Computed values

hybrid DFT (HSE06) run on Cd4HgZnTe6 (P3m1, No. 156), +1% uniaxial strain along [0001] finished: calculated E_g (direct) = 1.033 eV, E_strain = 0.572 meV per atom, uniaxial stress (tension positive) = 0.606 GPa
hybrid DFT (HSE06) run on SiSn (P3m1) finished: calculated E_g (direct) = 0.824 eV, Voigt–Reuss–Hill shear modulus = 42.80 GPa, Young's modulus E in the Hill approximation = 105.1 GPa, C11 = 127.2 GPa, C12 = 38.77 GPa, C13 = 27.24 GPa
r2SCAN0 run on Ba2SrWO6 (C2/m, No. 12), +2.25% biaxial strain in the (010) plane finished: calculated E_g (direct) = 5.433 eV
DFT-PBEsol run on La3Y2AlO9 (P3m1) finished: calculated E_g (direct) = 2.670 eV
DFT (r2SCAN) run on YSc2Ga2N5 (R3m), on the lattice of YSc2In2N5 finished: calculated E_g (direct) = 1.455 eV
hybrid DFT (HSE06) run on Ba4Ta2O9 (P63/m) finished: calculated E_g (direct) = 5.336 eV
SOGGA11 run on keatite (SiO2) (P43212), +1.2% shear strain between [001] and [110] finished: calculated E_g (direct) = 6.512 eV; vs expt.: unstrained SiO2 (P42/mnm): optical gap = 8.75 eV (single crystal, 290 K, optical absorption threshold)
hybrid DFT (HSE06) run on RbTlLi2Cd2Te4 (C222, No. 21) finished: calculated E_g (direct) = 2.299 eV
DFT (r2SCAN) run on Ag2HgSnSTe3 (Cm, No. 8) (remark: doubtful: the gap is so narrow that the bands may be crossed or inverted) finished: calculated E_g (direct) = 0.159 eV
DSH run on normal spinel MgAl2O4, +1.5% uniaxial strain along [111], other dimensions held finished: calculated E_g (direct) = 8.821 eV, optical transition energy (median) = 16.68 eV
TASK run on Li2CuSbS4 (Pc, No. 7) finished: calculated E_g (direct) = 1.543 eV
GLLB-SC run on MgCdTe2 (P-4m2, No. 115) finished: calculated E_g (direct) = 2.547 eV
AM05 run on BeHg3S4 (P-43m), +1.2% biaxial strain in the (001) plane finished: calculated E_g (direct) = 0.538 eV
sX-LDA run on SnGeO4 (Cmmm), -2.4% biaxial strain in the (100) plane finished: calculated E_g (direct) = 3.263 eV
DFT (r2SCAN) run on SrTiN2O8 (C2/c, No. 15), -1.2% biaxial strain in the (100) plane finished: calculated E_g (direct) = 2.532 eV
r2SCAN+D3(BJ) run on C2H6Mg (P21/c) finished: calculated E_g (direct) = 4.156 eV
N12 run on MgZn3S3Se (Cm, No. 8) finished: calculated E_g (direct) = 2.321 eV
B3PW91 run on Pb3CdSe2Te2 (R-3m, No. 166), +1.5% biaxial strain in the (11-20) plane, other dimensions held finished: calculated E_g (direct) = 1.620 eV
GW (G₀W₀@PBE) run on MgCd2Zn3S6 (P3m1, No. 156), -1% biaxial strain in the (11-20) plane finished: calculated E_g (direct) = 2.508 eV
HSE06+D3(BJ) run on SrBi4O6Br2 (I4/mmm, No. 139) (remark: doubtful) finished: calculated E_g (direct) = 1.021 eV
DFT-PBEsol run on AlBN2 (P3m1, No. 156) finished: calculated E_g (direct) = 5.006 eV
SCAN run on La2Zr2O7 (Fd-3m, No. 227), +2% biaxial strain in the (001) plane finished: calculated E_g (direct) = 4.413 eV
hybrid DFT (HSE06) run on Au2HgSiSSe3 (Cm, No. 8) finished: calculated E_g (direct) = 1.612 eV, optical transition energy (median) = 5.503 eV
DD-r2SCANH run on Ti2FePdAs2 (I-42d, No. 122), at 2.5 GPa finished: calculated E_g (direct) = 1.257 eV